Computed values

Formula; Space group; System; Method; Remark; Mean atomic volume [A^3/atom]; experiment
SnGeO₄; P2₁/c; -; MACE-MPA-0 (machine-learned potential); -; 11; -
Zr₃Ag₄Ge₂; P6̄2m; (0001) in-plane biaxial strain of -3%; LDA; -; 17; -
B3 magnesium selenide; -; -; MACE-MPA-0 (machine-learned potential); -; 27; -
HfGeSi₂O₈; I4̄m2; (001) in-plane biaxial strain of +0.8%; MACE-MPA-0+D3(BJ) (machine-learned potential); -; 10; -
sodium metathioborate (NaBS₂); R3m; -; PBE; -; 18; NaBS2 (R-3c): volume = 20.65 Å³/atom (diffraction)
RuIrO₄; P2₁/c; (001) in-plane biaxial strain of -3%; MACE-MPA-0 (machine-learned potential); -; 10; -
W₂S₃Te; Imm2; (010) in-plane biaxial strain of +0.8%; PBE+D3(BJ); -; 20; -
GeSiO₄; F4̄3m; -; PBEsol; doubtful; 19; -
Pb₅CdTe₆; C2/m; +2% axial strain in the [100] direction; GFN1-xTB (tight binding); -; 30; -
Rb₂Ni₂Ta₄O₁₃; C2/m; -; PBE+U; -; 14; -
CdHgZn₃Te₅; Cc; -; PBE; -; 32; -
TaWSe₂Te₂; P3m1; -; PBE+D3(BJ); -; 23; -
GaAlNAs; P3m1; (0001) in-plane biaxial strain of -2.4%; PBEsol; -; 16; -
Pb3LaTa3O12; R3m; -; AM05; -; 13; -
scandium orthotantalate (ScTaO₄); Cmc2₁; -; PBEsol; -; 13; -
PdCuP; P6̄2m; -; PBEsol; -; 13; -